Simulation summary

- PbHg4S5 (Imm2): DFT-LDA (remark: without LO-TO splitting) highest-frequency Γ mode without LO–TO splitting 316 cm⁻¹
- rhombohedral Ca$_{3}$ZnO$_{4}$ (R$\bar{3}$m): rigid-ion Morse (force field) (remark: without LO-TO splitting) highest-frequency Γ mode without LO–TO splitting 635 cm⁻¹
- rhombohedral MoSTe (R3m), -0.8% biaxial strain parallel to (0001): rev-vdW-DF2 (remark: without LO-TO splitting) highest-frequency Γ mode without LO–TO splitting 406 cm⁻¹
- orthorhombic ordered Si$_{0.5}$Ge$_{0.5}$ (Pmma), +1% biaxial strain parallel to (010): MACE-MPA-0 (machine-learned potential) (remark: without LO-TO splitting) highest-frequency Γ mode without LO–TO splitting 398 cm⁻¹ [measured: Si0.5Ge0.5 (diamond-type random alloy, Fd-3m): highest zone-centre phonon = 490 cm⁻¹ (film, 300 K, Raman scattering)]
- rock-salt PbTe, +1% uniaxial strain parallel to [001]: GGA-PBE (remark: without LO-TO splitting) highest-frequency Γ mode without LO–TO splitting 26 cm⁻¹ [measured: unstrained PbTe (rocksalt, Fm-3m): highest zone-centre phonon = 25.81 cm⁻¹ (single crystal, 100 K, inelastic neutron scattering)]
- SnO$_{2}$, two-dimensional crystal: PET-OMAD-S (machine-learned potential) (remark: without LO-TO splitting) highest-frequency Γ mode without LO–TO splitting 516 cm⁻¹
- cubic BN, -1% biaxial strain parallel to (001): GGA-PBE (remark: without LO-TO splitting) highest-frequency Γ mode without LO–TO splitting 1049 cm⁻¹ [measured: unstrained BN (zinc blende (cubic), F-43m): highest zone-centre phonon = 1056 cm⁻¹ (Raman scattering)]
- rhombohedral ordered CoGe$_{0.25}$Si$_{0.75}$ (R3), +1% uniaxial strain parallel to [0001]: MACE-MPA-0 (machine-learned potential) (remark: without LO-TO splitting) highest-frequency Γ mode without LO–TO splitting 401 cm⁻¹
- monoclinic In$_{5}$N$_{2}$As$_{3}$ (C2): PET-OMat-S+D3(BJ) (machine-learned potential) (remark: without LO-TO splitting) highest-frequency Γ mode without LO–TO splitting 486 cm⁻¹
- monoclinic Ta$_{4}$Ti$_{3}$C$_{7}$ (Cm): SevenNet-0 (machine-learned potential) (remark: without LO-TO splitting) highest-frequency Γ mode without LO–TO splitting 601 cm⁻¹
- cubic Na$_{3}$CuCl$_{4}$ (P$\bar{4}$3m): GGA-PBE (remark: without LO-TO splitting) highest-frequency Γ mode without LO–TO splitting 206 cm⁻¹
- orthorhombic LiMgP (Pnma): PET-OMAD-S (machine-learned potential) (remark: without LO-TO splitting) highest-frequency Γ mode without LO–TO splitting 416 cm⁻¹